When Fe2Pt5Zn (I4/mmm) (spins alternating (110) planes) is calculated with HSE06 hybrid DFT, the theoretical bandgap energy is 0.00 eV.
When HfSnS2Se2 (C2/m) is calculated with DFT-LDA, the theoretical bandgap energy is 0.00 eV.
In the lab, Pd3Fe (Pm-3m) at ambient pressure shows a band gap of 0 eV (a metal, no gap). We ran PBEsol+DMFT on L12 Pd3Fe (P = 7.5 GPa) and found that its theoretical bandgap energy is 0.00 eV.
Measurements on unstrained YC2 (I4/mmm) find a band gap of 0 eV (a metal, no gap). We ran PBEsol+SOC on tetragonal YC2 (uniaxial strain ∥ [110]: +2%) and found that its theoretical bandgap energy is 0.00 eV.
As measured, unstrained CaO (Fm-3m) has a band gap of 6.9 eV (direct, optical). When rocksalt CaO (Fm-3m, #225) (uniaxial strain ∥ [110]: +2.4%) is calculated with HSE06 hybrid DFT, the theoretical bandgap energy is 5.23 eV.
We ran HSE03 on La2Mg (I4/mmm, #139) (P = 6 GPa) and found that its theoretical bandgap energy is 0.00 eV.
We ran PBEsol+U on TiZrSr2O6 (Fm-3m, #225) and found that its theoretical bandgap energy is 2.76 eV.
When Ta2SrBa2O8 (R-3m, #166) (lattice parameters set to Ba2SrV2O8 values) is calculated with mBJ, the theoretical bandgap energy is 6.47 eV.
When PbPt5P (P4/mmm, #123) (under biaxial strain of +1.2% in the (110) plane) is calculated with HSE06 hybrid DFT, the theoretical bandgap energy is 0.00 eV.
When ZnCu2Ag2 (R-3m, #166) (lattice parameters set to Pt2Cu2Zn values) is calculated with HSE06 hybrid DFT, the theoretical bandgap energy is 0.00 eV.
We ran PBEsol+DMFT on Cr2TaC (Cmmm, #65) and found that its theoretical bandgap energy is 0.00 eV.
We ran MS2 on Ti2GaC MAX phase (P63/mmc) (-1.2% uniaxial strain along [0001]) and found that its theoretical bandgap energy is 0.00 eV.
When Cd4SrBaO6 (C2/m, #12) is calculated with GW (G0W0 from HSE06), the theoretical bandgap energy is 2.26 eV.
We ran HSE06 hybrid DFT on cubic perovskite ZrPbO3 and found that its theoretical bandgap energy is 3.50 eV.
We ran DFT-LDA on AlCoNbLi (F-43m, #216) and found that its theoretical bandgap energy is 0.45 eV.
We ran HSEsol on Pd2WSe6 (C2/m, #12) and found that its theoretical bandgap energy is 0.00 eV.